Simulation summary

| formula | space group | system | lab value | theory | remark | result |
|---|---|---|---|---|---|---|
| Hf1 O8 Si2 Zr1 | I-4m2, tetragonal | - | - | HSE06@PBE | - | calculated widest gap near the Fermi level 6.828 eV; calculated gap between filled and empty levels 6.828 eV |
| Ag1 Au6 | C2/m, monoclinic | - | - | PBE+D3 | doubtful: it includes the strain energy of another functional's geometry | energy of formation 0.0 eV/atom |
| Ag1 Hf1 Rb1 Te3 (010) | P2_1/m, monoclinic | 8.3 Å thin film | - | DFT (PBEsol) | - | surface energy 0.3 J/m2 |
| Mo2SBr2 | Cmcm | neutral Mo interstitial, 30-atom cell, from the pure elements | - | DFT (LDA) | doubtful: it includes the strain energy of another functional's geometry | defect formation energy 3.2 eV |
| fluorite-type PtAl2 | Fm-3m | neutral Al-on-Pt antisite, 48-atom cell, Al-rich | - | DFT (r2SCAN) | - | defect formation energy 0.0 eV |
| FeOCl-type hafnium chloronitride | - | 2D form, layer count 1 | - | DFT (PBE) | - | ionization energy 6.2 eV |
| wurtzite AlN | P63mc | Mg substituting for Al, 1 in 18 | - | SCAN | - | net spin moment of the cell 0.974 μB; largest spin moment on one atom 0.222 μB |
| hafnium titanate | I-4m2, tetragonal | - | - | DFT (PBE) | - | volume 13 Å³/atom |
| In2 N1 P1 (11-20) | P3m1, trigonal | 7.8 Å thin film | - | hybrid DFT (HSE06) | - | ionization energy 5.6 eV |
| Al1 N5 Sc4 | R-3m, rhombohedral | In_Al center, sublattice concentration 1/4 | - | DFT (PBE) | - | lattice constant a 3.168 Å; lattice constant c 38.52 Å; mean distance from the doped site to its 6 nearest neighbours 2.264 Å; change in volume per atom 2.196 % |
| zinc blende gallium monophosphide (110) | F-43m, cubic | 15.4 Å thin film | bulk GaP (zinc blende, F-43m): band gap = 2.34 eV (10 K) | HSE06@PBE | - | calculated band gap 1.7 eV |
| strontium magnesium molybdenum oxide | I4/m, tetragonal | - | Sr2MgMoO6 (P-1): volume = 12.29 Å³/atom (diffraction) | AM05 | - | volume 12 Å³/atom |
| Ge2 Hf1 O8 Sn1 | C222, orthorhombic | - | - | DFT (PBE) | - | mean distance from Hf to its 6 nearest neighbours 2.061 Å |
| Cs1 Ga1 Se3 (010) | P2_1/c, monoclinic | 12.8 Å thin film | - | DFT (PBEsol) | - | ionization energy 4.3 eV |
| GeSi7 | Cmm2 | (010) surface, 9.5 Å film, hydrogen-capped | - | DFT (PBE) | - | ionization energy 4.6 eV |
| N3 Nb1 Ti2 (001) | I4/mmm, tetragonal | 12.9 Å thin film | - | PET-OMat-S (machine-learned potential) | - | surface energy 1.2 J/m2 |
| beta-tritin tetranitride (0001) | - | 6.9 Å thin film | Sn3N4 (Fd-3m): ionisation energy = 5.9 eV (film) | DFT (PBEsol) | - | ionization energy 5.3 eV |
| Ge1 Si1 (001) | C2/c, monoclinic | H-capped slab of thickness 13.9 Å | - | HSE06@PBE | - | ionization energy 5.0 eV |
| Hf2 K1 La1 O6 (100) | Imm2, orthorhombic | 11.7 Å thin film | - | HSEsol | - | calculated smallest direct gap 5.322 eV |
| BaSrHfZrO6 | I-4 | (100) surface, 11.7 Å film | - | DFT (PBEsol) | doubtful: it includes the strain energy of another functional's geometry | surface energy 1.2 J/m2 |
| Hf1 N3 Nb1 Zr1 | I4mm, tetragonal | - | - | DFT (PBE) | doubtful | density of states within about 0.4 eV of the Fermi level 0.313 states/eV per atom |
| As2 Be2 Mg1 (11-20) | P-3m1, trigonal | 15.1 Å thin film | - | DFT (LDA) | - | electron affinity 4.1 eV |
| ZrSiTe | P4/nmm | sheet, 1 layer | - | DFT (LDA) | - | cleavage energy 0.4 J/m2 |
| D022 tantalum trialuminide | - | - | band gap = 0 eV (metallic, no gap) | rSCAN | - | calculated band gap 0.0 eV |
| Al1 O4 Sc1 Zn1 (11-20) | R3m, rhombohedral | 6.4 Å thin film | - | SevenNet-l3i5 (machine-learned potential) | - | surface energy 1.1 J/m2 |
| Pb1 Se1 Sn1 Te1 (11-20) | R3m, rhombohedral | 4.5 Å thin film | - | HSE06@PBE | - | calculated band gap 1.6 eV |
| Cu2GaBSe4 | I-4 | neutral Se interstitial, 32-atom cell | - | DFT (PBEsol) | - | largest shift of a host atom 0.911 Å |
| Sb4 Se3 Te3 | Pm, monoclinic | 2D form, 2 ML | - | hybrid DFT (HSE06) | - | calculated smallest direct gap 0.885 eV |
| Hf1 S1 Se1 | Cm, monoclinic | - | - | PBE+D3(BJ) | - | hole mass (harmonic mean over directions) 0.368 m_e |
| MoSSe | P-3m1 | sheet, 2 layers | - | DFT (r2SCAN) | - | ionization energy 6.0 eV |
| Bi1 Ge1 Sb1 Te4 | R3m, rhombohedral | 2D form, 2 ML | - | optB88-vdW | doubtful: it includes the strain energy of another functional's geometry | cleavage energy 0.4 J/m2 |
| Sn3SiGe2O12 | P2 | - | - | DFT (PBE) | doubtful | hole mass (harmonic mean over directions) 3.670 m_e |